Computed values

crystal & symmetry & case & theory & remark & result & expt. \\
\hline
ordered Hf0.5Ti0.5Se2 & P2_1/m & P21/m order with 25% unlike pairs & DFT-PBE & - & ρ 6.752 g/cm³; mean NN distance 2.647 Å; cell parameter a 6.833 Å; cell length b 3.857 Å; unit-cell edge length c 10.61 Å; β angle of the conventional unit cell 107.4 degrees & - \\
ordered Hf0.5Ti0.5WO4 & Cmm2 & -1.5% biaxial strain in the (001) plane & PET-OMAD-S (machine-learned potential) & - & cell volume per atom 11.2 Å³/atom & - \\
Zr2GeSiO8 & Cmm2 & - & DFT-PBEsol & - & heat of formation -2.76 eV/atom & - \\
NbWTe4 & P-6m2 & +2% uniaxial strain along [1-100], other dimensions held & rev-vdW-DF2 & - & electronic DOS in a window of about ±0.2 eV centered on the Fermi energy 0.569 states/eV per atom; E_strain 3.348 meV per atom; uniaxial stress σ (positive in tension) 2.184 GPa & - \\
In2PBr & P-6m2 & at 1 GPa & rev-vdW-DF2 & - & cell volume per atom 33.4 Å³/atom & - \\
ordered LiTa0.5Nb0.5S3 & P4/m & - & SevenNet-l3i5 (machine-learned potential) & - & cell volume per atom 20.6 Å³/atom & - \\
CrPS4 & - & two-dimensional (2D) nanosheet, -1% biaxial strain in its plane & DFT-PBE & - & total magnetic moment per atom 0.50 μB/atom & - \\
MgPbO3 & R3c & - & DFT-PBE & - & Voigt–Reuss–Hill shear modulus 64.57 GPa; VRH-averaged elastic modulus E 163.8 GPa; c11 220.6 GPa; c12 90.56 GPa; c13 67.35 GPa & - \\
Mg2CdCaS4 & Cm & - & PW91 & - & me* 0.26 m_0 & - \\
ZrWTe8 & P422 & +1.2% biaxial strain in the (001) plane & PET-MAD-S 1.6 (machine-learned potential) & - & cell volume per atom 31.5 Å³/atom & - \\
ZnSiO3 & Imm2 & -1% biaxial strain in the (010) plane & rigid-ion Morse (force field) & - & E_strain 2.462 meV per atom; mean in-plane stress σ∥ (positive = tensile) -4.415 GPa & - \\
alpha-Zr & - & at 2 GPa & DFT-r2SCAN & - & electronic DOS in a window of about ±0.2 eV centered on the Fermi energy 0.836 states/eV per atom & - \\
ordered SrHf0.5Ti0.5O3 & Pmm2 & - & DFT-PBE & doubtful & hole effective mass (harmonic mean over directions) 1.304 m_0 & - \\
ordered TiPtSi0.5Ge0.5 & P-4m2 & - & AM05 & doubtful & me* 0.54 m_0 & - \\
GaB2N3 & Cmcm & - & PET-MAD-S 1.6 (machine-learned potential) & doubtful: it includes the strain energy of another functional's geometry & heat of formation -0.80 eV/atom & - \\
GaSbSeTe2 & - & two-dimensional (2D) nanosheet & DFT-PBE & doubtful & CBM depth below vacuum 4.96 eV & - \\
TiVO4 & I-4m2 & at 8 GPa & DFT-PBEsol & - & total magnetic moment per atom 0.14 μB/atom & - \\
VWSe2Te2 & P3m1 & on the lattice of NbWSe2Te2 & DFT-r2SCAN & - & total magnetic moment per atom 0.16 μB/atom & - \\
Bi & P4/nmm & - & DFT-PBEsol & - & electronic DOS in a window of about ±0.4 eV centered on the Fermi energy 0.569 states/eV per atom & - \\
tetragonal BaTiO3 & P4mm & -2% biaxial strain in the (110) plane & rigid-ion Morse (force field) & doubtful & cell volume per atom 12.5 Å³/atom & unstrained BaTiO3 (P4mm): volume = 12.81 Å³/atom (298 K, diffraction) \\
Cd3ZnTe4 & Cm & - & DFT-r2SCAN & - & minimum first-shell distance around Cd 2.804 Å; d_max from Cd to its first coordination shell 2.856 Å & - \\
AgMnGeO4 & P6_222 & - & DFT-r2SCAN & - & largest on-site spin moment 3.740 μ_B & - \\
TaPtGe & P4/nmm & - & LAK & - & cell volume per atom 17.7 Å³/atom & - \\
InBN2 & P3m1 & at 6 GPa & HSE06@PBE & - & calculated direct gap Eg,dir 1.879 eV & - \\
VNi3Si4 & Pm & - & DFT-PBEsol & - & electronic DOS in a window of about ±0.2 eV centered on the Fermi energy 0.447 states/eV per atom & - \\
ordered In0.75Ga0.25Se0.75S0.25 & P3m1 & +0.75% biaxial strain in the (0001) plane & revPBE+D3(BJ) & - & calculated energy band gap 0.40 eV & - \\
bcc Mo & - & - & DFT-PBEsol & - & cell volume per atom 15.3 Å³/atom & volume = 15.57 Å³/atom (diffraction) \\
Zn2SnGeO6 & R3 & - & MACE-MPA-0 (machine-learned potential) & without LO-TO splitting & highest optical phonon frequency at Γ 665 cm^-1 & - \\
rock-salt TiN & Fm-3m & -4.5% biaxial strain in the (001) plane & revPBE & - & electronic DOS in a window of about ±0.2 eV centered on the Fermi energy 0.396 states/eV per atom; average vF 7.327 10⁵ m/s; E_strain 90.79 meV per atom; mean in-plane stress σ∥ (positive = tensile) -37.21 GPa & - \\
Ta2O5 & Cmmm & -0.8% biaxial strain in the (001) plane & MACE-MPA-0+D3(BJ) (machine-learned potential) & - & cell volume per atom 13.8 Å³/atom & unstrained Ta2O5 (Pmmm): volume = 12.73 Å³/atom (diffraction) \\
Y3BiO4Se2 & Amm2 & -1% biaxial strain in the (010) plane & DFT-PBEsol & - & cell volume per atom 17.1 Å³/atom & - \\
ordered Si0.5Ge0.5 & P2_1/m & +1.2% biaxial strain in the (001) plane & DFT-PBEsol & - & hole effective mass (harmonic mean over directions) 0.135 m_0; E_strain 3.443 meV per atom; mean in-plane stress σ∥ (positive = tensile) 2.142 GPa & - \\